{"formula": "K3NbO8", "sg": "I-42m, No. 121", "xc": "PBE0@PBE", "calculated minimum direct band gap [eV]": 6.012}
{"formula": "SnPbCd2Zn4Te8", "sg": "Pm, No. 6", "xc": "HSE06@PBE", "calculated minimum direct band gap [eV]": 1.768}
{"formula": "NaBiO2", "sg": "P6_3/mmc, No. 194", "xc": "DFT (PBE)", "calculated minimum direct band gap [eV]": 1.759}
{"formula": "Sr2AlTaO6", "sg": "P4/mmm, No. 123", "case": "+2% equibiaxial strain in (001)", "xc": "HSE06@PBE", "calculated minimum direct band gap [eV]": 3.469}
{"formula": "InGaSTe", "sg": "Pm, No. 6", "case": "+0.8% equibiaxial strain in (001)", "xc": "HSE06@PBE", "calculated minimum direct band gap [eV]": 1.536}
{"formula": "Na2CaOF2", "sg": "P4/mmm", "xc": "HSE06@PBE", "calculated minimum direct band gap [eV]": 3.769}
{"formula": "GaAlSb2", "sg": "P3m1", "xc": "DFT (PBEsol)", "calculated minimum direct band gap [eV]": 0.402}
{"formula": "ZrSnHf2Si4O16", "sg": "Immm", "case": "-1.2% biaxial strain in the (001) plane", "xc": "HSE06@PBE", "calculated minimum direct band gap [eV]": 4.119}
{"formula": "InGaAlSb3", "sg": "Imm2, No. 44", "case": "+1% equibiaxial strain in (100)", "xc": "B3LYP", "calculated minimum direct band gap [eV]": 1.045}
{"formula": "ZnAl2O4 spinel", "sg": "Fd-3m", "case": "+1.5% biaxial strain in the (001) plane", "xc": "revPBE", "calculated minimum direct band gap [eV]": 3.788}
{"formula": "In5GaP6", "sg": "P3m1, No. 156", "xc": "HSE06@PBE", "calculated minimum direct band gap [eV]": 1.224}
{"formula": "TaNbO5", "sg": "Pmc2_1, No. 26", "xc": "PW91", "calculated minimum direct band gap [eV]": 2.581}
{"formula": "ScInNb2S4Se4", "case": "sheet", "xc": "DFT (r2SCAN)", "remark": "doubtful: the gap is so narrow that the bands may be crossed or inverted", "calculated minimum direct band gap [eV]": 0.036}
{"formula": "Zr3Ni3Sb4", "sg": "I-43d", "case": "at 2.5 GPa", "xc": "HSEsol", "remark": "doubtful: the step to a band edge, which was taken from another method's bands, may not hold here", "calculated minimum direct band gap [eV]": 0.963}
{"formula": "ordered Ge0.25Si0.75O2", "sg": "Cmmm, No. 65", "case": "strained +2.25% in shear between [010] and [001]", "xc": "HSE06@PBE", "calculated minimum direct band gap [eV]": 5.918}
{"formula": "GaBN2", "sg": "R3m", "case": "at 10 GPa", "xc": "DFT (PBEsol)", "calculated minimum direct band gap [eV]": 3.479}
{"formula": "K2SnCl6", "sg": "Fm-3m, No. 225", "case": "ε_[110] = -1.2%, uniaxial", "xc": "GW (G₀W₀@PBE)", "calculated minimum direct band gap [eV]": 4.615}
{"formula": "In2TeSe", "sg": "Cm", "case": "-2.4% uniaxial strain along [100], other dimensions held", "xc": "DFT (PBEsol)", "calculated minimum direct band gap [eV]": 0.275}
{"formula": "As2Se3", "case": "two-dimensional (2D) nanosheet", "xc": "HSE06@PBE", "calculated minimum direct band gap [eV]": 2.394}
{"formula": "omeiite (OsAs2)", "xc": "hybrid DFT (HSE06)", "calculated minimum direct band gap [eV]": 1.555}
{"formula": "monoclinic Na2CO3", "case": "-1% equibiaxial strain in (010)", "xc": "HSE06@PBE", "calculated minimum direct band gap [eV]": 6.204}
{"formula": "zincite (ZnO)", "case": "ε_[11-20] = -1%, uniaxial", "xc": "HSE06@PBE", "calculated minimum direct band gap [eV]": 2.429, "experiment": "unstrained ZnO (P63mc): band gap 3.44 eV"}
{"formula": "GaAlO3", "sg": "R-3c, No. 167", "case": "pressurized to 2.5 GPa", "xc": "HSEsol", "calculated minimum direct band gap [eV]": 4.805, "experiment": "GaAlO3 (alloy, R-3c): band gap 6.45 eV (film, XPS energy-loss onset)"}
{"formula": "SnCO4", "sg": "I-4, No. 82", "case": "+1.2% equibiaxial strain in (001)", "xc": "GW (G₀W₀@PBE)", "calculated minimum direct band gap [eV]": 5.168}
{"formula": "1T-SnSe2", "sg": "P-3m1", "xc": "PBE+D2", "calculated minimum direct band gap [eV]": 0.800, "experiment": "smallest direct gap 1.62 eV (CdI2 type, single crystal, 300 K, forbidden direct transitions, optical absorption edge)"}
{"formula": "δ-MgB2H8", "case": "-0.5% equibiaxial strain in (100)", "xc": "HSE06@PBE", "calculated minimum direct band gap [eV]": 6.600}
{"formula": "ordered Ga0.625Al0.375N", "sg": "Cm, No. 8", "case": "ε_[001] = -0.75%, uniaxial", "xc": "DFT (PBEsol)", "calculated minimum direct band gap [eV]": 2.691}
{"formula": "Ba2ZrTiO6", "sg": "Pmm2, No. 25", "case": "-2.25% equibiaxial strain in (001)", "xc": "DFT (PBEsol)", "calculated minimum direct band gap [eV]": 2.946}
{"formula": "InGa2AlAs4", "sg": "Pm", "case": "+2.4% uniaxial strain along [010]", "xc": "GW (G₀W₀@PBE)", "calculated minimum direct band gap [eV]": 1.117}
{"formula": "Na2FCl", "sg": "P4/mmm, No. 123", "xc": "DFT (PBEsol)", "calculated minimum direct band gap [eV]": 5.173}
{"formula": "YLuAl2O6", "sg": "I-42m, No. 121", "xc": "PBE0@PBE", "calculated minimum direct band gap [eV]": 6.391}
{"formula": "cubic HgF2", "xc": "GW (G₀W₀@PBE)", "calculated minimum direct band gap [eV]": 2.680}